Experiment gives CsAlO2 (Fd-3m) a volume of 16.60 Å³/atom (diffraction). With PET-MAD-S 1.6 (machine-learned potential), we obtain for the cesium aluminum oxide CsAlO₂ (Fd3̄m) a mean atomic volume of 16.7 Å³ per atom.

Calculations on the barium zirconium titanium oxide Ba₂ZrTiO₆ (Fm3̄m) with SevenNet-l3i5 (machine-learned potential) yield a mean atomic volume of 14.2 Å³ per atom.

With DFT (PBEsol), we obtain for Cd₂SeTe (C222) (P4̄m2 configuration) a mean atomic volume of 31.1 Å³ per atom.

Calculations on Cu₂Sb₃Sn (Amm2) (at 1.5 GPa) with DFT (PBEsol) yield a mean atomic volume of 21.1 Å³ per atom.

Calculations on L12 Ni3Ge (Pm-3m) with MS2 yield a mean atomic volume of 10.9 Å³ per atom.

With PET-OMat-S (machine-learned potential), we obtain for RbTi2PCl6 (P4/mmm) a mean atomic volume of 25.0 Å³ per atom.

With MACE-MPA-0 (machine-learned potential), we obtain for Ti₈Si₅Ge₃ (Pm) ((001) biaxial strain, ε = +2%) a mean atomic volume of 15.3 Å³ per atom.

Calculations on Ga₂Al₂As₃Bi (Pm) (uniaxial strain ε = -0.5% along [100]) with RPBE yield a mean atomic volume of 27.0 Å³ per atom.

Calculations on the indium scandium nitride InSc₃N₄ (Pmm2) with MACE-MPA-0+D3(BJ) (machine-learned potential) yield a mean atomic volume of 13.4 Å³ per atom.

With DFT (PBE), we obtain for YbCrMnBi₂ intermetallic (P3m1) ((0001) biaxial strain, ε = +3%) a mean atomic volume of 27.5 Å³ per atom.

Calculations on Zn2STe (P3m1) (at 1 GPa) with PET-MAD-S 1.6 (machine-learned potential) yield a mean atomic volume of 23.6 Å³ per atom.

Calculations on BiSb₃SeTe₅ (Cm) ((100) biaxial strain, ε = +2.4%) with PBE+D3(BJ) yield a mean atomic volume of 31.7 Å³ per atom.

With CHGNet 0.3.0 (machine-learned potential), we obtain for Zn₂TeSe (P6̄m2) (at 3 GPa) a mean atomic volume of 26.0 Å³ per atom.

Calculations on the lutetium bismuth aluminum oxide LuBiAl₂O₆ (P4/mmm) with DFT (PBEsol) yield a mean atomic volume of 10.2 Å³ per atom.

Calculations on AlKSTe (Pmm2) with PET-OMAD-S (machine-learned potential) yield a mean atomic volume of 31.5 Å³ per atom.

Calculations on CsBMo₂O₈ (P3̄m1) with DFT (PBEsol) yield a mean atomic volume of 16.4 Å³ per atom.

Calculations on TaTiW2 (P2/m) with SevenNet-0 (machine-learned potential) yield a mean atomic volume of 16.6 Å³ per atom.

With r2SCAN meta-GGA, we obtain for Sn₂SeTe (P4/mmm) a mean atomic volume of 29.9 Å³ per atom.

With DFT (PBE), we obtain for Co4GaGe3 (Pmc21) a mean atomic volume of 13.3 Å³ per atom.

Calculations on the silver cobalt tin oxide AgCoSnO₄ (Imma) with PBE+U yield a mean atomic volume of 12.2 Å³ per atom.

Calculations on LiHF₂ (R3̄m) with RPBE yield a mean atomic volume of 9.7 Å³ per atom.

With GFN1-xTB (tight binding), we obtain for TlGa3AlAs5 (R3m) a mean atomic volume of 25.4 Å³ per atom.

Calculations on Al8P7As (Pmm2) (+2% uniaxial strain along [010]) with DFT (PBE) yield a mean atomic volume of 21.4 Å³ per atom.

Calculations on the magnesium nickel iron oxide MgNiFe₄O₈ (R3m) with rigid-ion Morse (force field) (remark: not the ground state) yield a mean atomic volume of 10.1 Å³ per atom.